Simulation summary

r²SCAN run on SrNiPd2Ga4 in R-3m finished: atomic volume = 17.9 Å³ per atom
r²SCAN run on Mn2GeS4 in Fd-3m finished: atomic volume = 19.4 Å³ per atom; vs experimental value: Mn2GeS4 (Pnma): volume = 20.55 Å³/atom (diffraction)
r²SCAN run on MgCo5Al4 in P4/mmm finished: atomic volume = 11.7 Å³ per atom
r²SCAN run on Sr2Ag3Au in Fmmm finished: atomic volume = 26.2 Å³ per atom
r2SCAN+rVV10 run on Cs3Pb2PaS6 in C2/m finished: atomic volume = 30.9 Å³ per atom
r²SCAN run on Rb3BiNp2O9 in P-3m1 finished: atomic volume = 16.3 Å³ per atom
r2SCAN+U run on Sr2Ca6Mn7TiO24 in P1 finished: atomic volume = 10.6 Å³ per atom
r2SCAN+rVV10 run on LiBa2GaSe4 in P21/m finished: atomic volume = 27.9 Å³ per atom
r2SCAN+rVV10 run on C13H15F5OZn in P-1 finished: atomic volume = 9.5 Å³ per atom
r2SCAN+rVV10 run on Pb2ScPaS6 in R3 finished: atomic volume = 25.3 Å³ per atom
r²SCAN run on Sc2CuZn in Cmcm finished: atomic volume = 17.7 Å³ per atom
r²SCAN run on La2(SO4)3 in C2/c finished: atomic volume = 14.8 Å³ per atom
r²SCAN run on Ca2Ag3Al5 in Ibam finished: atomic volume = 20.6 Å³ per atom
r²SCAN run on Am5Ru2O12 in C2/m finished: atomic volume = 13.8 Å³ per atom
r²SCAN run on Cr4ZnGaC2 in P-6m2 finished: atomic volume = 11.9 Å³ per atom
r²SCAN run on NbO2 (niobium dioxide) in I41/amd finished: atomic volume = 11.8 Å³ per atom; vs experimental value: NbO2 (I41/a): volume = 11.71 Å³/atom (diffraction)
r2SCAN+rVV10 run on Cs2PaAt6 in Fm-3m finished: atomic volume = 49.9 Å³ per atom
r²SCAN run on Sr2Ni2In in Cmmm finished: atomic volume = 24.4 Å³ per atom
r²SCAN run on Ti3Ir2Si3 in Cmcm finished: atomic volume = 14.8 Å³ per atom
r²SCAN run on Mn2FePt8 in C2/m finished: atomic volume = 14.9 Å³ per atom
r²SCAN run on ordered TiIn0.8Al0.2 in P4/mmm finished: atomic volume = 18.5 Å³ per atom
r²SCAN run on VMnSi4 in C2/m finished: atomic volume = 11.9 Å³ per atom
r²SCAN run on Zn3GaAl in P63mc finished: atomic volume = 15.3 Å³ per atom
r²SCAN run on SrPtP2 in P2/m finished: atomic volume = 21.7 Å³ per atom
r2SCAN+rVV10 run on Tl3PmSm2S6 in C2/m finished: atomic volume = 27.0 Å³ per atom
r2SCAN+rVV10 run on RbLaCdS3 in Cmcm finished: atomic volume = 28.9 Å³ per atom
r2SCAN+rVV10 run on LaInTe2 in R3m finished: atomic volume = 37.2 Å³ per atom
r2SCAN+rVV10 run on C8H15NO2 in P-1 finished: atomic volume = 7.3 Å³ per atom
r2SCAN+rVV10 run on Tl3Ho2ScS6 in C2/m finished: atomic volume = 24.5 Å³ per atom
r²SCAN run on Ca2Pt2Ge3 in Cmcm finished: atomic volume = 19.5 Å³ per atom
r²SCAN run on NaTlZn2F6 in P4/mmm finished: atomic volume = 13.2 Å³ per atom
r²SCAN run on Sr3Pt2Zn9 in Immm finished: atomic volume = 19.6 Å³ per atom